compound & space group & functional & atomic volume [A^3/atom] & measured \\
\hline
Li$_2$UO$_4$ (lithium uranate) & No. 139 & rVV10+U & 14.3 & Li2UO4 (Pnma): volume 11.73 Å³/atom (diffraction) \\